Simulation summary

r2SCAN+U predicts that Na$_2$CdO$_2$ (space group C2/c) has a volume of 14.9 Å³ per atom.
r2SCAN+rVV10 predicts that LiClO4·H2O (space group C2) has a volume of 11.7 Å³ per atom.
DFT (r2SCAN) gives orthorhombic CaMoO$_3$ a volume of 11.8 Å³ per atom. In the lab, it shows a volume of 11.84 Å³/atom (diffraction).
DFT (PBE) gives NaSCN (sodium sulfocyanate) (space group Pnma) a volume of 20.0 Å³ per atom. When it is measured, the volume is 19.36 Å³/atom (diffraction).
r2SCAN+rVV10 predicts that Pb(OH)$_2$ (lead dihydroxide) (space group Pnnm) has a volume of 13.2 Å³ per atom.
DFT (r2SCAN) gives ordered K$_{0.5}$Na$_{0.5}$BeH$_3$ (space group I4/mmm) a volume of 12.0 Å³ per atom.
DFT (r2SCAN) gives Y2PdGe6 (space group Amm2) a volume of 20.0 Å³ per atom.
r2SCAN+U gives Cs$_2$Co$_2$O$_5$ (space group R$\bar{3}$m) a volume of 23.5 Å³ per atom.
DFT (r2SCAN) predicts that ordered PtCd$_{0.5}$Zn$_{0.5}$ (space group P4/mmm) has a volume of 15.7 Å³ per atom. In the lab, it shows a volume of 15.22 Å³/atom (diffraction).
DFT (r2SCAN) predicts that Pt9Pb (space group I4/mmm) has a volume of 16.0 Å³ per atom.
DFT (r2SCAN) gives CuFeSe2 (space group P-42m) a volume of 20.8 Å³ per atom. Experiment gives CuFeSe2 (P-42c) a volume of 21.12 Å³/atom (diffraction).
DFT (PBEsol) gives RuRhSiAs (space group Pmn21) a volume of 14.2 Å³ per atom.